Computed values

crystal; space group; system; functional; remark; result; measured
Pb4SnSTe4; Cm; -; r2SCAN; doubtful: it includes the strain energy of another functional's geometry; formation enthalpy -0.46 eV/atom; -
Hf2Zn3Ga; Pmm2; -; r2SCAN; -; mean density of states in a window of roughly ±0.4 eV centred on EF 0.403 states/eV per atom; -
BaEu2NiO5(100) slab; Immm; t_film = 3.8 Å; HSE06; doubtful: it includes the strain energy of another functional's geometry; surface energy γ 0.96 J/m2; -
LaRh2SbAs(100) slab; P4/nmm; t_film = 8.8 Å; MS1; doubtful: it includes the strain energy of another functional's geometry; surface energy γ 1.13 J/m2; -
La2Zn5Al3; P-4m2; neutral La vacancy (V_La), relative to the pure elements, supercell of 40 atoms; MACE-MPA-0 (machine-learned potential); -; E_f 3.72 eV; -
MgCrO4; C2/m; P substituting for O (site 3 of 5), 1 in 32; LDA; doubtful: it includes the strain energy of another functional's geometry; substitution energy 4.82 eV; -
α-AgGaO2; -; H-for-O substitution (H_O), on 1 of 14 sublattice sites; LDA; doubtful: it includes the strain energy of another functional's geometry; substitution energy 4.26 eV; -
PbCl2F; I4/mmm; -; HSEsol; doubtful: it includes the strain energy of another functional's geometry; energy of mixing ΔE_mix (reference states: PbF3 and PbCl3, both in space group Fm-3m) -7.741 meV atom⁻¹; -
fergusonite YNbO4; C2/c; Ca substituting for Nb, 1 in 8; r2SCAN+D3(BJ); -; "total magnetization of the cell 3 Bohr magnetons; highest spin magnetic moment among all atomic sites 0.737 Bohr magnetons"; -
BaTa2O6; P-31m; -; MACE-MPA-0+D3(BJ) (machine-learned potential); without LO-TO splitting; highest-frequency Γ mode without LO–TO splitting 749 cm⁻¹; -
WMo2Se4Te2; -; freestanding sheet; r2SCAN; doubtful; valence band maximum below the vacuum level 5.59 eV; -
Sb2S2Te; R3m; sheet, 3 layers; r2SCAN+D3(BJ); -; "mean nearest-neighbour distance 2.820 Å; thickness t measured between outermost atomic centres 25.84 Å; mean interlayer distance 9.606 Å"; -
Bi2SbTe(11-20) slab; R-3m; t_film = 6.9 Å; HSE06; -; work function 4.49 eV; -
CaMg3Zn(001) slab; P2_1/m; t_film = 7.8 Å; r2SCAN; -; work function 3.12 eV; -
shcherbinaite (V2O5); -; (100)-oriented surface, t_film = 8.8 Å; LDA; -; computed minimum direct band gap 1.446 eV; bulk V2O5 (Pmmn): smallest direct gap 2.3 eV (powder, diffuse reflectance)
Ca2Pt3Cu; R-3m; neutral Ca-on-Pt antisite (Ca_Pt), relative to the pure elements, supercell of 24 atoms; LDA; doubtful: it includes the strain energy of another functional's geometry; E_f 1.63 eV; -
ZrSnS4; Pmc2_1; freestanding sheet, number of layers: 1; HSE06+D3; -; "mean nearest-neighbour distance 2.547 Å; thickness t measured between outermost atomic centres 2.911 Å; a-axis lattice constant 3.644 Å; lattice constant b 6.399 Å"; -
Rb2SiH5F; I4mm; neutral Rb vacancy, 36-atom cell, from the pure elements; PBEsol; -; E_f 3.43 eV; -
InGa3P3Sb; P3m1; Zn-for-Ga substitution (Zn_Ga) (next to 1 P and 3 Sb), on 1 of 12 sublattice sites; r2SCAN; -; "a-axis lattice constant 4.018 Å; unit-cell edge length c 13.46 Å; average distance from the impurity site to the 4 nearest atoms 2.491 Å; volumetric strain based on volume per atom -0.747 %"; -
RuCo2Al; Fm-3m; -; HSE06; -; net magnetic moment μ 1.23 μB per atom; -
zircon (ZrSiO4); -; Rh-for-Si substitution (Rh_Si), 25% Rh substitution; PBEsol+DMFT; -; "largest screened d-shell local moment in the paramagnetic phase 0.714 Bohr magnetons; maximum instantaneous local moment of a d shell 1.373 Bohr magnetons"; -
D019 Ni3In; -; -; HSE06; -; computed band gap 0.00 eV; band gap 0 eV (a metal, no gap)
Rb2CuAuBr6; I4/mmm; -; PBEsol; -; average electron effective mass 0.21 m0; -
CoNi2Ga; P4/mmm; -; PBEsol+DMFT; -; computed band gap 0.00 eV; -
Ru3Co(10-10) slab; P6_3/mmc; t_film = 9.1 Å; PBEsol; -; net magnetic moment μ 0.20 μB per atom; -
Hf4AlC2Te; P-6m2; neutral Al-on-Hf antisite (Al_Hf) (site 1 of 2), 32 atoms/cell; HSE06; -; mean density of states in a window of roughly ±0.4 eV centred on EF 0.229 states/eV per atom; -
RhNiSi4(11-20) slab; R-3m; t_film = 7.8 Å; r2SCAN; -; surface energy γ 1.37 J/m2; -
Sc5SbTe5; P-1; neutral Te vacancy (V_Te) (site 2 of 3), 33 atoms/cell; HSE06; -; mean density of states in a window of roughly ±0.4 eV centred on EF 0.361 states/eV per atom; -
MgCu2SiS2Te2; Fmm2; -; PBEsol+D3(BJ); -; volume 21.5 Å3/atom; -
Bi2Si2O7(110) slab; C2/m; t_film = 5.6 Å; r2SCAN; -; surface energy γ 0.73 J/m2; -
pyrite-type RuO2; -; As-for-O substitution (As_O), on 1 of 16 sublattice sites; HSE06; -; mean density of states in a window of roughly ±0.4 eV centred on EF 0.288 states/eV per atom; -
Bi2Sb2S3Te3; Pm; freestanding sheet, number of layers: 1; r2SCAN+D3(BJ)+SOC; -; electron affinity 4.94 eV; -